We ran MACE-MPA-0 (machine-learned potential) on CaLu2ZrCu4 [R-3m, rhombohedral] (uniaxial strain ε = +1.5% along [0001]) and found that its atomic volume is 19.9 Å^3/atom. We ran PBEsol+D3 on famatinite-type Ga0.75Al0.25As (uniaxial strain ε = +3% along [100]) (remark: without LO-TO splitting) and found that its maximum zone-center phonon frequency (no LO-TO splitting) is 357 1/cm. We ran PBEsol on Ga2NP [Pm, monoclinic] (+2% equibiaxial strain in (100)) and found that its energy difference ΔE with respect to the unstrained lattice is 8.991 meV/atom and its mean biaxial stress (tension positive) is 4.584 GPa. When AgCuNiSn [F-43m, cubic] is calculated with LDA (VWN), the density of electronic states g(E) within roughly 0.2 eV on either side of the Fermi level is 0.390 states/eV per atom and the mean Fermi velocity ⟨vF⟩ is 8.434 10⁵ m/s. When ZnSCl [P21/m] is calculated with PBE+D3(BJ), the mass density is 3.909 g cm⁻³, the average nearest-neighbour interatomic distance is 2.389 angstrom, the unit cell dimension a is 3.771 angstrom, the b-axis length is 4.621 angstrom, the c-axis length is 6.559 angstrom and the β (conventional cell) is 98.94 deg. We ran MACE-MPA-0 (machine-learned potential) on Li2CoMn3O8 [R-3m] (+2% uniaxial strain along [11-20]) and found that its atomic volume is 10.2 Å^3/atom. We ran HSE06 on ordered Sc0.5Ga0.5N [R-3m, rhombohedral] (+1% (0001) biaxial strain, out-of-plane dimension fixed) and found that its calculated Eg^dir is 4.105 eV. When TiSiC2 [P6_3mc, hexagonal] is calculated with PBEsol, the bulk elastic modulus is 186 GPa. When a sheet of Pt3Te2 is calculated with rSCAN (remark: doubtful), the density of electronic states g(E) within roughly 0.2 eV on either side of the Fermi level is 0.317 states/eV per atom. When BaC2 (barium carbide) [R-3m, rhombohedral] is calculated with PBEsol, the energy difference ΔE with respect to the I4/mmm phase is 29.57 meV/atom. When Hf2SSe2Te [P3m1, trigonal] (P3m1-ordered, unlike-pair fraction 20%) is calculated with PBE+D3(BJ), the atomic volume is 24.5 Å^3/atom. As measured, ZrAs (P63/mmc) has a volume of 20.16 Å³/atom (diffraction). When NaCl-type zirconium monoarsenide is calculated with PBEsol, the atomic volume is 19.8 Å^3/atom.